According to r²SCAN, Rh7Te10 [P-1] has a ρ_calc of 8.58 g/cc, an energy above the lowest-energy combination of other phases of 5 meV per atom, an atomization energy per atom of 4.01 eV per atom and a DOS(E_F) of 0.45 per eV per atom.
According to HSE06, Ga3AlO6 [R-3] has a calculated direct band gap of 5.15 eV. Measurements on Al0.5Ga1.5O3 (alloy, monoclinic beta, C2/m) find a band gap of 5.15 eV (film, XPS energy loss onset).
According to r²SCAN, an isolated Bi solute atom in Hf5N2 [C2/c] has a Bi solution energy E_sol of 1.91 eV, a heat of solution of bismuth at its solubility limit of 2.30 eV and a relaxation volume of the Bi solute of 3.9 Å³.
According to r2SCAN+rVV10, Ge3As2P [C2/m] has a formation energy per atom of -0.04 eV per atom.
According to r²SCAN, NbFeAl [Amm2] has a largest atomic magnetic moment of 2.42 μ_B, a saturation magnetisation μ_0M_s of 0.26 T, a spin polarization ratio at the Fermi energy (absolute value) of 24 % and an energy of the lowest non-ferromagnetic order relative to the ferromagnetic state of -37 meV per magnetic atom.
According to r²SCAN, Cs2PbO2 [P-1] has a ρ_calc of 5.81 g/cc, an energy above the lowest-energy combination of other phases of -16 meV per atom and an atomization energy per atom of 3.35 eV per atom.
At the r²SCAN level, Mg8Hg3PtS12 [P1] (no spin) shows a V/N of 22.7 Å³ per atom.
According to HSE06, Ag2Al2TeS3 [C2] has a V/N of 23.5 Å³ per atom.
At the the study of adsorption in HSE06+D4 (starting from r2SCAN+rVV10's structures) level, the (101) surface of LiTeBr4 [P-1] (slab: large) shows an adsorption energy E_ads of CO calculated using HSE06 with the D4 dispersion correction of -0.40 eV.
At the r²SCAN level, La3IrCl3(110) surface [I4132] shows a r2SCAN molecular adsorption energy of CH4 of -0.22 eV.
At the r²SCAN level, Ta2Ni3 [I4/mmm] shows a largest atomic magnetic moment of 0.45 μ_B, a saturation magnetisation μ_0M_s of 0.18 T, a spin polarization ratio at the Fermi energy (absolute value) of 4 % and an energy of the lowest non-ferromagnetic order relative to the ferromagnetic state of 4 meV per magnetic atom.
According to r²SCAN, Mg15ZrSi16O48(021) surface [Cmm2] (remark: may be polar) has a surface formation energy of 1.03 J m-2.
According to HSE06, as a correction to r2SCAN+rVV10, Ra3Y4O9(01-12) surface [R-3] (remark: the crystal distorts in a learned potential) has an ionisation energy calculated with HSE06 of 4.90 eV and an electron affinity (EA) from the HSE06 hybrid functional of 0.26 eV.
At the r²SCAN level, LaHf4N6 [C2/m] shows a V/N of 13.7 Å³ per atom.
According to r²SCAN, B2 LaMg [Pm-3m] has a formation energy of the most stable exchange antisite pair of 1.08 eV.
According to rev-vdW-DF2, AcAlO3 [Pm-3m] has a ρ_calc of 8.68 g/cc and an energy above the lowest-energy combination of other phases of -128 meV per atom.
At the r²SCAN level, Hf4Bi3Te [P-6m2] shows a magnetic moment of 0.00 μB/atom.
According to r2SCAN+rVV10, Sc3GeS2 [Immm] has a V/N of 18.7 Å³ per atom.
At the PBEsol level, Ta3AlC(131) surface [Cmcm] shows a surface formation energy of 2.88 J m-2.
According to r2SCAN+rVV10, PbLaSe3(101) surface [P21/c] (remark: perhaps lowered by a distortion) has a surface formation energy of 0.29 J m-2.
At the r²SCAN level, SrCuBi(10-12) surface [P63/mmc] shows a workfunction of 3.43 eV.
At the r²SCAN level, PtGa [P63/mmc] shows a V/N of 16.9 Å³ per atom.
According to r2SCAN+rVV10, Al2SbAs [P-4m2] has a magnetic moment of 0.00 μB/atom.
At the r²SCAN level, the (101) surface of Zr5Co4Ni [P4/mmm] shows a surface formation energy of 2.32 J m-2.
At the r²SCAN level, Ta2V3Os [P63/mmc] shows a ρ_calc of 12.91 g/cc, an energy above the lowest-energy combination of other phases of 19 meV per atom, an atomization energy per atom of 6.69 eV per atom and a DOS(E_F) of 0.73 per eV per atom.
At the band alignment in G0W0 (on r2SCAN's bands) level, Be2GeSiP4(110) surface [I-4] shows a G0W0 ionization potential of 6.37 eV and an E_vac − E_CBM (G0W0, most stable face) of 4.58 eV.
At the G0W0 from r2SCAN, before the exciton level, LiScO2 (lithium scandium oxide) [I41/amd] shows a calculated QP gap E_g (G₀W₀, no e–h interaction) of 6.78 eV.
At the r²SCAN level, MnSc2Se4(310) surface [Fd-3m] shows a r2SCAN molecular adsorption energy of H2O of -1.27 eV.
At the r2SCAN+rVV10 level, a (001)-oriented surface of K2WO4 (potassium orthotungstate) [C2/m] shows a surface formation energy of 0.34 J m-2.
At the r2SCAN+U level, CaTiMo(PO4)3 [R3c] shows a largest atomic magnetic moment of 1.66 μ_B, a saturation magnetisation μ_0M_s of 0.00 T and an energy of the lowest non-ferromagnetic order relative to the ferromagnetic state of -3 meV per magnetic atom.
According to r2SCAN+rVV10, Ni6SnTeSe [I4mm] (remark: the magnetic order is undecided) has a largest atomic magnetic moment of 0.23 μ_B, a saturation magnetisation μ_0M_s of 0.02 T, a spin polarization ratio at the Fermi energy (absolute value) of 18 % and an energy of the lowest non-ferromagnetic order relative to the ferromagnetic state of 0.0 meV per magnetic atom.
According to r²SCAN, CaMg8Hg3S12(1-34) surface [P1] has a surface formation energy of 0.55 J m-2.